Calculated properties

compound  symmetry  system  functional  remark  theoretical band gap [eV]  lab value
Sr2PtO2S2  Imm2  -  LDA+SOC  -  0.00  -
B2NP  R3m, #160  +2% (0001) biaxial strain  B3LYP  -  2.20  -
KLaZr2O6  P4/mmm, #123  -  HSE06@PBE  -  4.90  -
Ca2ZnMoO6  I4/m, #87  lattice parameters set to Sr2ZnMoO6 values  HSE06@PBE  -  4.16  -
Zn2SSe  P3m1, #156  -3.6% (0001) biaxial strain, out-of-plane dimension fixed  r2SCAN  -  2.09  -
WSi3O8  C2  -1% uniaxial strain along [001]  HSE06@PBE  -  2.67  -
2H-tungsten telluride  -  -  rev-vdW-DF2  -  0.78  WTe2 (1T' monolayer, Pmn21): band gap 0.06 eV (monolayer, film, ARPES)
Cu3Al4  C2/m, #12  lattice parameters set to Ni3Al4 values  PBEsol  -  0.00  -
HfZrSi2O8  I-4m2, #119  -  HSE06@PBE  -  6.82  -
MoO3  Cmcm  -2.4% uniaxial strain along [001]  LDA  doubtful: the gap is so narrow that the bands may be crossed or inverted  0.02  unstrained MoO3 (orthorhombic alpha-MoO3, Pnma): band gap 3.2 eV
SnGeSeTe  Pm  -  HSE06@PBE  -  0.63  -
AlVSe4  I-4  -  PBE  -  0.29  -